{"formula": "MnFeTe2", "case": "two-dimensional structure, +2% uniaxial strain in its plane, at right angles to a shortest lattice vector, other dimensions held", "xc": "DFT-PBE", "magnetic moment per atom [Bohr magnetons per atom]": 0.94}
{"formula": "Ni4MnFe3", "sg": "I4/mmm", "xc": "WC", "magnetic moment per atom [Bohr magnetons per atom]": 1.67}
{"formula": "trigonal MnCoNi", "sg": "P3m1, #156", "case": "-1.5% biaxial strain in the (0001) plane", "xc": "DFT (LDA)", "remark": "doubtful", "magnetic moment per atom [Bohr magnetons per atom]": 0.00}
{"formula": "hexagonal InVTe4", "sg": "P-6m2, #187", "xc": "DFT-r2SCAN", "magnetic moment per atom [Bohr magnetons per atom]": 0.30}
{"formula": "cubic Co3Te4", "sg": "Fd-3m, #227", "xc": "DFT-PBEsol", "magnetic moment per atom [Bohr magnetons per atom]": 0.00}
{"formula": "monoclinic VSn2NbS8", "sg": "P2/m, #10", "xc": "LAK", "magnetic moment per atom [Bohr magnetons per atom]": 0.17}
{"formula": "tetragonal SbTiO3", "sg": "P4mm, #99", "xc": "rSCAN", "magnetic moment per atom [Bohr magnetons per atom]": 0.18}
{"formula": "Sr4Fe5P5", "sg": "Cmcm", "xc": "DFT-PBE", "magnetic moment per atom [Bohr magnetons per atom]": 0.78}
{"formula": "trigonal CrTiNbN3", "sg": "P3m1, #156", "xc": "DFT-PBEsol", "magnetic moment per atom [Bohr magnetons per atom]": 0.37}
{"formula": "cubic TaCo3", "sg": "Pm-3m, #221", "case": "on the lattice of FeCo3", "xc": "DFT-PBE", "magnetic moment per atom [Bohr magnetons per atom]": 0.00}
{"formula": "KLuFe6O8", "sg": "R-3", "xc": "PBE+U", "magnetic moment per atom [Bohr magnetons per atom]": 0.00}
{"formula": "trigonal HfZrVO6", "sg": "P3m1, #156", "xc": "r2SCAN+rVV10", "magnetic moment per atom [Bohr magnetons per atom]": 0.11}
{"formula": "cubic NiCr2O4", "sg": "Fd-3m, #227", "case": "+1.5% biaxial strain in the (001) plane", "xc": "DFT-r2SCAN", "magnetic moment per atom [Bohr magnetons per atom]": 0.57, "measured": "unstrained NiCr2O4 (spinel, Fd-3m): saturation moment per atom = 0.0457 μB"}
{"formula": "hexagonal MnOsSn", "sg": "P63/mmc, #194", "xc": "DFT-PBEsol", "remark": "doubtful", "magnetic moment per atom [Bohr magnetons per atom]": 0.99}
{"formula": "VSSe", "case": "two-dimensional structure, +0.5% biaxial strain in its plane", "xc": "DFT-HSE06", "magnetic moment per atom [Bohr magnetons per atom]": 0.33}
{"formula": "half-Heusler VNiAs", "sg": "F-43m", "xc": "DFT-r2SCAN", "magnetic moment per atom [Bohr magnetons per atom]": 0.67}
{"formula": "orthorhombic Co4Ni3Cu", "sg": "Pmmm, #47", "case": "at 6 GPa", "xc": "DFT-PBE", "magnetic moment per atom [Bohr magnetons per atom]": 1.09}
{"formula": "tetragonal Rb2NaGdF6", "sg": "I4/m, #87", "xc": "PBE+U", "magnetic moment per atom [Bohr magnetons per atom]": 0.70}
{"formula": "cubic BaFeO3", "sg": "Pm-3m, #221", "case": "+1% biaxial strain in the (001) plane, other dimensions held", "xc": "DFT-PBE", "magnetic moment per atom [Bohr magnetons per atom]": 0.70, "measured": "unstrained BaFeO3 (cubic perovskite, Pm-3m): saturation moment per atom = 0.7 μB (powder, in a saturating field, magnetisation)"}
{"formula": "tetragonal SrFeO2", "sg": "P4/mmm, #123", "xc": "DFT (LDA)", "magnetic moment per atom [Bohr magnetons per atom]": 0.64}
{"formula": "tetragonal LiMnBi2", "sg": "P4/nmm, #129", "xc": "DFT-r2SCAN", "remark": "not the ground state", "magnetic moment per atom [Bohr magnetons per atom]": 0.97}
{"formula": "monoclinic MnSnTa2O8", "sg": "C2/m, #12", "case": "spins alternating (110) planes", "xc": "DFT-HSE06", "magnetic moment per atom [Bohr magnetons per atom]": 0.00}
{"formula": "Mn2IrPd", "sg": "C2/m", "case": "+2% biaxial strain in the (001) plane, other dimensions held", "xc": "DFT-PBEsol", "magnetic moment per atom [Bohr magnetons per atom]": 0.00}
{"formula": "monoclinic BiMn5Ni2O12", "sg": "Cm, #8", "xc": "DFT-r2SCAN", "magnetic moment per atom [Bohr magnetons per atom]": 1.10}